Crystal	Space group	System	Functional	Result	experimental value
Hf2NiGa3	Cm	-	r2SCAN	formation energy -0.6 eV per atom	-
Hf5BN4	I4/m	-	r2SCAN	density 13.23 g/cm³; energy above competing phases -1 meV/atom; cohesive energy 7.43 eV/atom; states at Fermi level 0.23 per eV per atom	-
Cs2B6H6	Fm-3m	-	r2SCAN	bulk modulus 14 GPa	-
trigonal Se	P3121	-	HSE06	calculated band gap 1.6 eV	band gap 1.77 eV (hexagonal)
GaHf3N2	P6_3/mmc	-	r2SCAN	formation energy -1.4 eV per atom	-
Sr2CdTeO6	P2_1/c	-	r2SCAN	magnetic moment 0.0 μB per atom	-
SnNb2O6	C2/c	-	r2SCAN	volume 13 Å³ per atom	volume 12.87 Å³/atom (diffraction)
paracostibite CoSbS	-	(0 1 0) facet, spin polarisation off	r2SCAN	surface energy 0.9 J/m²	-